## InAl₂GaO₆ in R3, no. 146
GW (G0W0 from PBE) results
calculated band gap Eg: 5.2 eV

## ordered Mg₀.₂₅Zn₀.₇₅O in P3m1, no. 156, (112̄0) facet, 4.9 Å thick
HSE06@PBE results
calculated band gap Eg: 3.7 eV
experimental value: Mg0.25Zn0.75O (alloy, P63mc): band gap 3.83 eV (film, optical absorption)

## ZnHgSeTe in R3m, (11-20) surface, 8.6 Å film
PBEsol+D3 results
calculated band gap Eg: 1.1 eV

## cubic Heusler Mn₃Ge, (1 1 0) facet, 8.0 Å thick
DFT (PBEsol) results
calculated band gap Eg: 0.0 eV
experimental value: bulk Mn3Ge (phase not stated): band gap 0 eV (a metal, no gap)

## TaTiRu2 in P4/mmm, (110) surface, 8.7 Å film
PW91 results
calculated band gap Eg: 0.0 eV

## NiCoFe₂ in P4/mmm, no. 123
PW91 results
calculated band gap Eg: 0.0 eV

## lithium metatantalate (LiTaO₃) in C2/m, no. 12
HSE06 hybrid DFT results
calculated band gap Eg: 5.8 eV
experimental value: LiTaO3 (R3c): band gap 4.53 eV (powder, diffuse reflectance)

## Ga3P2N in Cmc21
PBE0 results
calculated band gap Eg: 3.1 eV